DFT results

Calculations on Heusler TiCu2In (Fm-3m) with LDA yield a volume of 14.2 Å³/atom. In the lab, it shows a volume of 15.05 Å³/atom (diffraction).